Calculated properties

At the DFT-r2SCAN level, LaYNiPd in Amm2, #38 shows a bulk modulus of 75 GPa.
At the DFT-r2SCAN level, NbCoIrGa in I-4m2, #119 shows a bulk modulus of 241 GPa.
At the r2SCAN+rVV10 level, RbSO2Br in Pmmn shows a bulk modulus of 16 GPa.
According to DFT-r2SCAN, Zr₃Ni₈Cu in R3m, #160 has a bulk modulus of 185 GPa.
According to DFT-r2SCAN, Ca2LaAg3 in P4/mmm has a bulk modulus of 43 GPa.
At the r2SCAN+rVV10 level, CuSeO₃ in C2/m, #12 shows a bulk modulus of 36 GPa.
According to r2SCAN+U, Cs₂KMnF₆ in I4/mmm, #139 has a bulk modulus of 39 GPa.
At the r2SCAN+rVV10 level, InSe in C2/m, #12 shows a bulk modulus of 26 GPa. In experiments on it, the bulk modulus is 44 GPa (equation-of-state fit).
According to r2SCAN+rVV10, La2YIn3Te6 in C2/m has a bulk modulus of 31 GPa.
At the DFT-r2SCAN level, Y2Ni2Zn in C2/c shows a bulk modulus of 90 GPa.
According to DFT-r2SCAN, Gd₂W₄O₁₅ in P-1, #2 has a bulk modulus of 64 GPa.
At the DFT-r2SCAN level, SrPt₅Ge₂ in Immm, #71 shows a bulk modulus of 159 GPa.
According to DFT-r2SCAN, YNiAl₂ in Cmcm, #63 has a bulk modulus of 97 GPa.
According to DFT-r2SCAN, K₃Pr(PO₄)₂ in P2₁/m, #11 has a bulk modulus of 57 GPa.
According to DFT-r2SCAN, La₂Mg₄CoPd in Amm2, #38 has a bulk modulus of 50 GPa.
At the DFT-r2SCAN level, AgPt₂Se₄ in P2/m, #10 shows a bulk modulus of 76 GPa.
According to r2SCAN+rVV10, Nb₂WSeS₅ in Cm, #8 has a bulk modulus of 53 GPa.
At the DFT-r2SCAN level, Th2Zn17-type Y₂Fe₁₇ shows a bulk modulus of 138 GPa.
At the r2SCAN+rVV10 level, InAlS2 in C2/m shows a bulk modulus of 32 GPa.
At the r2SCAN+U level, MnP₄O₁₁ in P2₁/c, #14 shows a bulk modulus of 37 GPa.
At the DFT-r2SCAN level, Cu₃Ag₄ in I4/mmm, #139 shows a bulk modulus of 120 GPa.
According to r2SCAN+rVV10, AgSb₃Te₄ in I4/mmm, #139 has a bulk modulus of 57 GPa.
According to DFT-r2SCAN, Bi3Ni18AsS16 in I4/mmm has a bulk modulus of 127 GPa.
At the DFT-r2SCAN level, Sc₄RhZn₂In in R-3m, #166 shows a bulk modulus of 92 GPa.
According to r2SCAN+U, Sc₃CrO₆ in R-3, #148 has a bulk modulus of 191 GPa.
According to r2SCAN+rVV10, Bi3Se4 in C2/m has a bulk modulus of 41 GPa.
At the DFT-r2SCAN level, Na₅InS₄ in P2₁/m, #11 shows a bulk modulus of 27 GPa.
According to DFT-r2SCAN, LaNi₂Pt₃ in P6/mmm, #191 has a bulk modulus of 171 GPa.
At the DFT-r2SCAN level, Pd₃Ag₃Au₂ in Immm, #71 shows a bulk modulus of 143 GPa.
According to r2SCAN+U, KFeMo₂O₈ in C2/c, #15 has a bulk modulus of 28 GPa.
At the DFT-r2SCAN level, Ta₂CoAl₃ in R-3m, #166 shows a bulk modulus of 180 GPa.
At the DFT-r2SCAN level, LiSr₃TaO₆ in R-3c, #167 shows a bulk modulus of 102 GPa.